First-principles data

formula  symmetry  system  theory  remark  result  experiment
VWCo2Si2 (vanadium tungsten cobalt silicide)  Pmc2_1, no. 26  Ni substituting for Co (Ni_Co) (12-fold site), doped with 12.5% nickel  PBEsol  -  a-axis lattice constant 3.535 Å; b-axis length 6.821 Å; c 5.970 Å; mean dopant-site bond length (CN = 12) 2.572 Å; lattice volume change on a per-atom basis 0.200 %  -
LiC (lithium carbide)  Immm, no. 71  (010) face, 9.6 Å slab  PBEsol  -  E_surf 0.9 J/m²  -
CuH2AsO4  Pna2_1, no. 33  neutral O vacancy (V_O) (site 1 of 4), 32-site supercell  r²SCAN+D4  -  calculated widest DOS gap near the Fermi level E_F 1.004 eV; calculated highest occupied to lowest unoccupied eigenvalue gap 1.004 eV  -
Co2NiSi6 (cobalt nickel silicide)  I4/mmm, no. 139  (100) face, 3.8 Å slab  PBEsol  -  E_vac − E_F 4.8 eV  -
WAlSb  Fmm2  -  PBE  -  crystal density 10.57 g/cm3; ⟨d_NN⟩ 2.793 Å; average distance between Sb and its 10 nearest neighbours 2.864 Å  -
LiAlBr4 (lithium aluminum bromide)  Cmmm, no. 65  neutral Al vacancy (V_Al), 48-site supercell  revPBE  doubtful: the moment doesn't fit the electron count, so bands are partly filled on this k-mesh  M_tot per cell 2.685 Bohr magnetons; maximum local spin moment 0.276 Bohr magnetons  -
anti-CdCl2-type Cs2O  R-3m  (11-20) surface, 10.3 Å film  HSEsol  -  calculated minimum vertical band gap 1.757 eV  bulk Cs2O (R-3m): smallest direct gap = 2.2 eV (powder, 4.2 K, optical absorption)
Cu2TlS2  I4/mmm  (101) surface, 3.6 Å film  WC  -  density of states within about 0.2 eV of the Fermi energy 0.309 states/eV per atom  -
cubic SrTiO3  Pm-3m  -  rigid-ion Morse (force field)  -  V/N 12 Å3/atom  volume = 11.85 Å³/atom (diffraction)
α-cristobalite SiO2  P43212  (001) surface, 7.0 Å film  MACE-MPA-0 (machine-learned potential)  -  E_surf 1.9 J/m²  SiO2 (amorphous): mean surface energy = 0.259 J/m² (296 K, surface in air, HF solution calorimetry)
InAlN2 (indium aluminum nitride)  Pmc2_1, no. 26  -  PBE  -  calculated VBM–CBM gap 1.4 eV  Al0.5In0.5N (alloy, wurtzite, P63mc): optical gap = 2.56 eV (film, sputtered on sapphire, degenerate n-type 10^20-10^21 cm-3, Burstein-Moss shifted)
WMoAl10  P312  Zn substituting for Al (site 1 of 5), 3.33% Zn  PBEsol  -  a-axis lattice constant 4.876 Å; c 8.822 Å; mean dopant-site bond length (CN = 12) 2.773 Å; lattice volume change on a per-atom basis -0.150 %  -
ZrSi2 (zirconium silicide)  Cmcm, no. 63  neutral Zr vacancy (V_Zr), 30-atom supercell, Si-rich conditions  PET-MAD-S 1.6 (machine-learned potential)  -  formation enthalpy 2.0 eV  -
shandite Co3Sn2S2  -  neutral S on the Co site (S_Co), 28-site supercell, all Δμ = 0 relative to the elemental phases  MACE-MPA-0 (machine-learned potential)  -  formation enthalpy 2.7 eV  -
Ca4AsSbO  I4mm  (100) surface, 4.6 Å film  SevenNet-0+D3(BJ) (machine-learned potential)  -  E_surf 0.9 J/m²  -
CdZnSe2 (cadmium zinc selenide)  P3m1, no. 156  -  HSE06@PBE  -  calculated VBM–CBM gap 1.6 eV  CdZnSe2 (alloy, F-43m): band gap = 2.1 eV (experimental value quoted from Adachi's 2009 compilation)